Computed values

PET-OMAD-S (machine-learned potential) predicts that the (001) surface of rock-salt InN in Fm-3m (4.7 Å film) has a surface energy of 0.8 J/m2. HSE06 gives a sheet of CrSiTe3 in R-3 (2 layers) a calculated band gap of 0.9 eV. Experimentally, bulk CrSiTe3 (layered rhombohedral R-3) has a band gap of 0.4 eV (single crystal, 300 K, UV-visible absorption). r2SCAN predicts that the (11-20) surface of SnGe in R-3m (6.5 Å film, hydrogen-capped) has a calculated smallest direct gap of 1.286 eV. PBE gives In<sub>4</sub>CdMgO<sub>8</sub> in F-43m, No. 216 a bulk modulus of 128 GPa. PBEsol predicts that the (100) surface of epsilon-SnAg<sub>3</sub> (9.6 Å film) has a calculated band gap of 0.0 eV. As measured, bulk SnAg3 (Pmmn) has a band gap of 0 eV (a metal, no gap). HSE06@PBE gives the (100) surface of monoclinic AlGaO<sub>3</sub> (5.9 Å film) an ionization energy of 8.6 eV. MACE-MPA-0 (machine-learned potential) gives Rh<sub>3</sub>Te<sub>4</sub> in C2/m, No. 12 a formation energy of -0.4 eV/atom. PET-OMat-S+D3(BJ) (machine-learned potential) predicts that an isolated sheet of MoSSe in Cm, No. 8 (2 layers) has a cleavage energy of 0.5 J/m2.